Formula & Symmetry & Functional & Result & experiment \\
\hline
Ba3Gd2P4S16 & Pbcn & RPBE & lattice parameter a 19.968 Å; unit-cell parameter b 10.686 Å; lattice parameter c 13.140 Å & a = 19.127, b = 10.28, c = 12.648 Å (293 K, diffraction, on the paper's own axes) \\
cubic barium fluoride & - & r2SCAN+D4 & lattice parameter a 6.183 Å & a = 6.199 Å (fluorite) \\
α-calcium tetraborate & - & r2SCAN0 & lattice parameter a 7.782 Å; unit-cell parameter b 9.837 Å; lattice parameter c 14.326 Å; β 121.41 ° & - \\
monoclinic potassium hexafluoroyttrate & - & r2SCAN+D4 & lattice parameter a 6.278 Å; unit-cell parameter b 6.554 Å; lattice parameter c 10.775 Å; β 124.16 ° & a = 6.338, b = 6.543 Å (single crystal, single-crystal X-ray diffraction, on the paper's own axes) \\
Pb2VO2(SeO3)2Cl & P21 & r2SCANh & lattice parameter a 8.397 Å; unit-cell parameter b 5.285 Å; lattice parameter c 10.783 Å; β 112.26 ° & a = 8.333, b = 5.317, c = 10.71 Å (single crystal, 293 K, single-crystal X-ray diffraction, on the paper's own axes) \\
3R-indium monoselenide & - & r2SCANh & lattice parameter a 4.035 Å; lattice parameter c 26.033 Å & a = 4.015 Å (rhombohedral) \\
zinc-blende CdTe & F-43m & B3LYP & lattice parameter a 6.681 Å & a = 6.46 Å (diamond-like) \\
D022 VPt3 & - & PBE0 & lattice parameter a 3.880 Å; lattice parameter c 7.896 Å & a = 3.839 Å (X-ray powder diffraction) \\